Compound; Space group; System; Method; Remark; Result; measured
PbHg2S3; P3m1; -; PBEsol; -; ΔE_f -0.20 eV atom⁻¹; -
Al₅GaInSb₇; R3m, No. 160; -; PBEsol; -; "shear modulus (VRH average) 27.85 GPa; Young's modulus (Voigt–Reuss–Hill average) 70.83 GPa; elastic tensor component C11 93.59 GPa; elastic tensor component C12 33.06 GPa; elastic tensor component C13 27.92 GPa"; -
NiCo₂HfSi₅; P3m1, No. 156; +1.6% uniaxial strain parallel to [0001]; GFN1-xTB (tight binding); -; atomic volume 15.5 Å³ per atom; -
MoNiH₆; R-3m, No. 166; -; vdW-DF2; -; ΔE_f 0.38 eV atom⁻¹; -
Pt₂CrW; Cmmm, No. 65; -; SevenNet-l3i5 (machine-learned potential); not the ground state; lowest zone-center optical phonon frequency (negative if imaginary) 47.05 cm-1; -
Mg₂SiTe₄; I-42m, No. 121; -; revTPSS; -; m_e* 0.61 m0; -
Pb₂Se₃; R-3c, No. 167; +1% (0001) biaxial strain; HSE06; -; density of states within about 0.2 eV of the Fermi energy 0.647 states/eV per atom; -
chalcopyrite CuGaTe2; I-42d; +3% uniaxial strain along [100], other dimensions held; PET-OMat-S (machine-learned potential); -; "energy relative to the unstrained structure 5.135 meV per atom; applied uniaxial stress (σ > 0 for tension) 1.921 GPa"; -
Sn3Cl2Br4; P-3m1; -; TASK; -; "strong optical absorption onset E_onset at 10 μm⁻¹ 4.211 eV; reflectivity R(λ = 589 nm) 13.84 %; index of refraction at 589 nm 2.185; extinction coefficient at 589 nm 0.000; index of refraction at 193 nm 2.040; extinction coefficient at 193 nm 1.565"; -
ScRh4Ga3; R-3m; -; HSE06; -; B_0 197 GPa; -
silicon-III; -; -3% uniaxial strain parallel to [110]; LC-ωPBE; -; atomic volume 17.4 Å³ per atom; unstrained Si (Ia-3): volume = 18.26 Å³/atom (diffraction)
Ni₇Pt; P-6m2, No. 187; +1.5% uniaxial strain parallel to [11-20]; PBEsol; -; "unit cell dimension a 5.001 angstrom; lattice parameter c 4.078 angstrom; mass density 11.27 g/cc; mean NN distance 2.473 angstrom; d_min(Pt–first shell) 2.499 angstrom; maximum first-shell bond length around platinum 2.539 angstrom"; -
NbCo2Cu; I4/mmm; -; PBEsol; -; ΔE_f -0.09 eV atom⁻¹; -
Ga₂Li₂MgSr; P-3m1, No. 164; -; PET-OMat-S (machine-learned potential); -; B_0 30 GPa; -
YHBrI; P-3m1, No. 164; -; r²SCAN+D3(BJ); -; calculated minimum direct band gap 3.721 eV; -
Bi₂Cu₃K₂Rb; R-3m, No. 166; -; r2SCAN; -; m_e* 0.34 m0; -
Ni₅Fe; Cmmm, No. 65; -; SevenNet-l3i5 (machine-learned potential); -; ΔE_f -0.06 eV atom⁻¹; -
Co₂Gd₂B₃C; P1, No. 1; at a pressure of 6 GPa; HSEsol; -; "density of states within about 0.2 eV of the Fermi energy 0.270 states/eV per atom; near-E_F spin polarization 11.80 %; maximum local spin moment 7.022 μ_B"; -
Ga2O2ClBr; Pmm2; -; rev-vdW-DF2; -; atomic volume 17.1 Å³ per atom; -
CuGaCl4; P-1; -; rev-vdW-DF2; -; ΔE_f -1.03 eV atom⁻¹; -
V₆CSb; R-3, No. 148; -; HSE06; -; density of states within about 0.2 eV of the Fermi energy 0.572 states/eV per atom; -
BaBi4O6Br2; I4/mmm; -; LDA; -; density of states within about 0.4 eV of the Fermi energy 0.174 states/eV per atom; -
AuPdTi; I4mm, No. 107; -1% uniaxial strain parallel to [110]; r2SCAN; -; calculated VBM–CBM gap 0.00 eV; -
α-krypton difluoride; I4/mmm, No. 139; at a pressure of 2 GPa; HSE06+D3; -; calculated VBM–CBM gap 5.22 eV; -
face-centered cubic argon; -; -; PET-OMat-S+D3(BJ) (machine-learned potential); -; atomic volume 39.1 Å³ per atom; -
GeAs₄S₇; P-3m1, No. 164; -; r²SCANh; -; calculated VBM–CBM gap 1.02 eV; -
ordered Sn₀.₅Ge₀.₅Pb₃; Pmm2, No. 25; at a pressure of 0.5 GPa; PBEsol; -; atomic volume 37.3 Å³ per atom; -
GaSb₂Se; C2/m, No. 12; P-1 before relaxation; PBEsol; -; shortest interatomic distance involving Ga 2.503 angstrom; -
Zn₃MgS₂Te₂; R3m, No. 160; -; r2SCAN; -; ΔE_f -0.78 eV atom⁻¹; -
LiNbO3-type MgTiO3; R3c; -; SevenNet-0 (machine-learned potential); -; B_0 151 GPa; MgTiO3 (R-3): bulk modulus = 161 GPa (single crystal, high-pressure single-crystal X-ray diffraction)
PtNiHf₅Ti; Pmm2, No. 25; -; HSE06; -; atomic volume 18.7 Å³ per atom; -
NiYb₂BaO₅; Immm, No. 71; +1.5% [001] uniaxial strain, lateral dimensions fixed; HSE06; 4f moments left out; "maximum local spin moment 1.704 μ_B; energy relative to the unstrained structure 2.300 meV per atom; applied uniaxial stress (σ > 0 for tension) 3.878 GPa"; -